At the GGA-PBEsol level, CaHgI2 (R-3m, rhombohedral) (+4.5% (11-20) biaxial strain, out-of-plane dimension fixed) (remark: without LO-TO splitting) shows an ω_max(Γ) of 205 cm^-1.
At the PET-OMAD-S (machine-learned potential) level, PdZnF6 (R-3) (remark: without LO-TO splitting) shows an ω_max(Γ) of 568 cm^-1.
At the r²SCAN level, Cs2Na3H5 (C2/m, monoclinic) (remark: without LO-TO splitting) shows an ω_max(Γ) of 835 cm^-1.
Experimentally, Ba3P2O8 (R-3m) has a highest zone-centre phonon of 1043 cm⁻¹ (powder, Raman). According to r2SCAN+D3(BJ)-ATM, Ba3P2O8 (R-3m) (remark: without LO-TO splitting) has an ω_max(Γ) of 1049 cm^-1.
At the r²SCAN level, TiW3 (Immm) (on the lattice of TiCr3) (remark: without LO-TO splitting) shows an ω_max(Γ) of 430 cm^-1.
According to HISS, Al3BN2P2 (P-4m2, tetragonal) (under biaxial strain of +1.6% in the (001) plane) (remark: without LO-TO splitting) has an ω_max(Γ) of 757 cm^-1.
At the r²SCAN level, MgCdSTe (P3m1, trigonal) (under uniaxial strain of +1% in the [0001] direction) (remark: without LO-TO splitting) shows an ω_max(Γ) of 341 cm^-1.
According to r²SCAN, Ti3In (I4/mmm) (-1% uniaxial strain along [001]) (remark: without LO-TO splitting) has an ω_max(Γ) of 268 cm^-1.
Measurements on unstrained HgSe (F-43m) find a highest zone-centre phonon of 133 cm⁻¹ (90 K, Raman scattering). At the Stillinger-Weber (force field) level, tiemannite (mercuric selenide) (uniaxial [111] strain of -1.5%, laterally clamped) (remark: without LO-TO splitting) shows an ω_max(Γ) of 220 cm^-1.
At the SevenNet-l3i5 (machine-learned potential) level, Cu4Zn2SiGeS8 (Pm) (remark: without LO-TO splitting) shows an ω_max(Γ) of 471 cm^-1.
At the GGA-PBEsol level, Zr2MoAu (Fm-3m, cubic) (with the lattice vectors of Ti2MoAu) (remark: without LO-TO splitting) shows an ω_max(Γ) of 243 cm^-1.
At the rVV10 level, BiIn2SbTe6 (Pm, monoclinic) (remark: without LO-TO splitting) shows an ω_max(Γ) of 143 cm^-1.
According to HSE, CaMgPH (R-3m, rhombohedral) (remark: without LO-TO splitting) has an ω_max(Γ) of 1169 cm^-1.
At the r2SCAN+D3(BJ) level, MgVI4 (R-3m, rhombohedral) (remark: without LO-TO splitting) shows an ω_max(Γ) of 284 cm^-1.
According to PET-OMAD-S (machine-learned potential), Zn4SSe2Te (R3m, rhombohedral) (remark: without LO-TO splitting) has an ω_max(Γ) of 223 cm^-1.
At the r²SCAN level, CaHe2TiF6 (Fm-3m, cubic) (remark: without LO-TO splitting) shows an ω_max(Γ) of 652 cm^-1.
According to Stillinger-Weber (force field), Cd4Hg3S6Se (R3m) (at 1 GPa) (remark: without LO-TO splitting) has an ω_max(Γ) of 381 cm^-1.
At the optB88-vdW level, IrSi2 (Pnnm, orthorhombic) (remark: without LO-TO splitting) shows an ω_max(Γ) of 451 cm^-1.
At the GGA-PBEsol level, Cd2GeSiAs4 (I-4, tetragonal) (at a pressure of 3 GPa) (remark: without LO-TO splitting) shows an ω_max(Γ) of 393 cm^-1.
According to r²SCAN, TaRhNi4 (F-43m, cubic) (+1.5% (001) biaxial strain, out-of-plane dimension fixed) (remark: without LO-TO splitting) has an ω_max(Γ) of 409 cm^-1.
At the GGA-PBEsol level, Y2PtAl (Amm2, orthorhombic) (remark: without LO-TO splitting) shows an ω_max(Γ) of 289 cm^-1.
According to PET-MAD-S 1.6 (machine-learned potential), Ag2ZnSiO4 (Pc, monoclinic) (under uniaxial strain of -0.5% in the [001] direction) (remark: without LO-TO splitting) has an ω_max(Γ) of 908 cm^-1.
At the HSE level, CaLi2SiSTe3 (Cm, monoclinic) (remark: without LO-TO splitting) shows an ω_max(Γ) of 507 cm^-1.
At the PET-OMat-S (machine-learned potential) level, In5As4Sb (I-4) (remark: without LO-TO splitting) shows an ω_max(Γ) of 206 cm^-1.